{"compound": "orthorhombic ZnSiN2", "space_group": "Pna21", "system": "(100) surface, 10.5 Å film", "method": "r²SCAN", "electron affinity [eV]": 3.22}
{"compound": "In2GaAlO6", "space_group": "P-6m2", "system": "neutral Ga-on-In antisite, 30-atom cell", "method": "HSE06@PBE", "calculated largest energy gap near the Fermi level [eV]": 3.395, "calculated ε(lowest unoccupied) − ε(highest occupied) [eV]": 3.395}
{"compound": "Ge2SSe", "space_group": "P21/m, no. 11", "method": "LDA", "directionally averaged hole effective mass (harmonic mean) [m₀]": 0.586}
{"compound": "InGa2As2Sb", "space_group": "Cm", "system": "neutral Ga vacancy, under -1% of biaxial strain in the (001) plane (on the ordered crystal's own axes), 30-atom cell", "method": "r²SCAN+rVV10", "calculated largest energy gap near the Fermi level [eV]": 0.224, "calculated ε(lowest unoccupied) − ε(highest occupied) [eV]": 0.000}
{"compound": "intermetallic AgAl(10-10) surface", "space_group": "P-3m1, no. 164", "system": "t_film = 7.7 Å", "method": "EAM (force field)", "specific surface energy [J/m²]": 0.97}
{"compound": "copper(I) iodide (CuI)", "space_group": "P3m1, no. 156", "system": "two-dimensional crystal, 2-layer slab", "method": "PBE+D3(BJ)", "electron affinity [eV]": 2.90, "experiment": "CuI (F-43m): electron affinity 3 eV"}
{"compound": "kyanite (Al2SiO5)", "space_group": "P-1, no. 2", "method": "r²SCAN", "a-axis length [Å]": 5.568, "lattice constant b [Å]": 7.123, "unit-cell edge length c [Å]": 7.850, "experiment": "a = 7.12, b = 7.848, c = 5.574 Å (single crystal, single-crystal X-ray diffraction, on the paper's own axes)"}
{"compound": "hexagonal diamond Si", "space_group": "P63/mmc", "system": "Ga substituting for Si, 2.78% Ga", "method": "PBEsol", "calculated largest energy gap near the Fermi level [eV]": 0.225, "calculated ε(lowest unoccupied) − ε(highest occupied) [eV]": 0.000, "experiment": "undoped Si (4-layer polytype, P63/mmc): band gap 1.2 eV (optical transmission)"}
{"compound": "indium aluminum gallium oxide (InAl2GaO6)", "space_group": "Cm, no. 8", "method": "PBE", "cell volume per atom [A^3/atom]": 11.3}
{"compound": "indium gallium aluminum nitride (InGaAlN3)", "space_group": "P3m1, no. 156", "system": "neutral aluminum vacancy (site 2 of 2), 36 atoms per supercell", "method": "PBE", "remark": "doubtful: the moment doesn't fit the electron count, so bands are partly filled on this k-mesh", "total spin moment per cell [μB]": 2.839, "maximum spin magnetic moment on a single atom [μB]": 0.484}
{"compound": "Na2Te", "space_group": "Fm-3m", "system": "(110) surface, 10.2 Å film", "method": "PET-OMat-S (machine-learned potential)", "specific surface energy [J/m²]": 0.26}
{"compound": "cadmium zinc oxide (CdZnO2)", "space_group": "P3m1, no. 156", "system": "(11-20) face, t_film = 10.1 Å", "method": "r²SCAN", "remark": "doubtful: it includes the strain energy of another functional's geometry", "specific surface energy [J/m²]": 0.82}